Experiment gives NaGe3P3 (Pmc21) an optical gap of 2.06 eV (at an unstated temperature, by diffuse reflectance). Calculations on NaGe3P3 (Pmc21) (geometry optimized with r2SCAN) with r²SCAN0 yield a calculated bandgap energy of 2.59 eV.
Experimentally, BaBr2 (Pnma) has a formation enthalpy of -757.3 kJ/mol (298 K). With DFT (r2SCAN), we obtain for PbCl2-type BaBr2 a ΔHf of -2.53 eV/atom.
When CsF (Fm-3m) is measured, a = 6.01 Å (rock-salt, 298 K). Calculations on rock-salt CsF (Fm-3m) with DFT-PBEsol yield a unit cell dimension a of 5.958 Å.
In the lab, Th3N4 (R-3m) shows a formation enthalpy of -1315 kJ/mol, or -1.947 eV/atom (298.15 K, National Bureau of Standards evaluation of thermochemical measurements). Calculations on Th3N4 (R-3m) with revPBE yield a ΔHf of -1.45 eV/atom.
With r²SCAN, corrected for spin-orbit coupling, we obtain for EuIrGe3 (I4mm) a ΔHf of -0.64 eV/atom.
When TlBr (Pm-3m) is measured, the volume is 31.52 Å³/atom (diffraction). Calculations on B2 TlBr with DFT-PBE yield a volume per atom of 33.3 Å³/atom.
Calculations on hP12-WB2 (P63/mmc) with MS2 yield a shear modulus of a randomly oriented polycrystal of 233 GPa, a polycrystalline Young's modulus E of 570 GPa, a polycrystalline Poisson's ratio ν of 0.222, an elastic modulus C11 of 634 GPa, an elastic modulus C12 of 154 GPa and an elastic modulus C13 of 206 GPa.
Experimentally, CoBr2 (P-3m1) has a band gap of 3.0 eV (film, 1 layer, scanning tunnelling spectroscopy). Calculations on CdI2-type CoBr2 with DFT-PBEsol yield a calculated bandgap energy of 0.27 eV.